Calculated properties

[PBEsol] Hg₂ZnTe₃ in Cc: average volume per atom = 32.1 Å³ per atom
[PBEsol] SnGe₂C₄Si in I4̄: average volume per atom = 12.4 Å³ per atom
[r²SCAN] MgY₂Ga₂ in P4/mbm: average volume per atom = 23.3 Å³ per atom
[SevenNet-0 (machine-learned potential)] Mn₂FeAl₃ in P4/mmm: average volume per atom = 12.3 Å³ per atom
[PBEsol] V₄Ru₄Ni₅ in I4/m: average volume per atom = 12.1 Å³ per atom
[r²SCAN] Ir₂RhCo₃ in P3m1: average volume per atom = 12.8 Å³ per atom
[MACE-MPA-0 (machine-learned potential)] orthorhombic lanthanum disulphide: average volume per atom = 23.2 Å³ per atom [experimental value: volume 22.93 Å³/atom (diffraction)]
[PET-OMat-S (machine-learned potential)] La₂PTe in R3m: average volume per atom = 30.8 Å³ per atom